Calculated properties

[r2SCAN+rVV10] orthorhombic TaNbZr2N4 (Pmm2, orthorhombic): V/N = 11.3 A^3/atom
[HSEsol] YPd2Sn (Fm-3m), at 2.5 GPa: V/N = 18.3 A^3/atom; vs experiment: YPd2Sn (Fm-3m) at ambient pressure: volume = 18.81 Å³/atom (diffraction)
[rVV10] monoclinic Ga4TeSeS2 (Cm, monoclinic): V/N = 26.0 A^3/atom
[GGA-PBEsol] rhombohedral Zn2Be3SeTe4 (R3m, rhombohedral), [11-20] axis strained uniaxially by -1.5%: V/N = 23.0 A^3/atom
[PET-OMAD-S (machine-learned potential)] tetragonal AgCdBaGe2 (I-4m2, tetragonal): V/N = 23.0 A^3/atom
[MS1] Y2InSn (Amm2): V/N = 27.7 A^3/atom
[r2SCAN+D3(BJ)-ATM] rhombohedral CuBa2O2F (R-3m, rhombohedral), (0001) biaxial strain, ε = +1%: V/N = 21.3 A^3/atom
[DFT-LDA] F (P63/m), at 4 GPa: V/N = 10.2 A^3/atom
[r2SCAN+D3(BJ)-ATM+SOC] Cu2SnS2Te (Imm2), at 12 GPa: V/N = 19.5 A^3/atom
[MACE-MPA-0 (machine-learned potential)] tetragonal ZnPd2Mo (I4/mmm, tetragonal): V/N = 15.0 A^3/atom
[PBE0] rhombohedral Al2In3P3As2 (R3m, rhombohedral), under an applied pressure of 1.5 GPa: V/N = 24.0 A^3/atom
[HSE] orthorhombic Al4InP3As2 (Imm2, orthorhombic), (001) biaxial strain, ε = -2.4%: V/N = 21.8 A^3/atom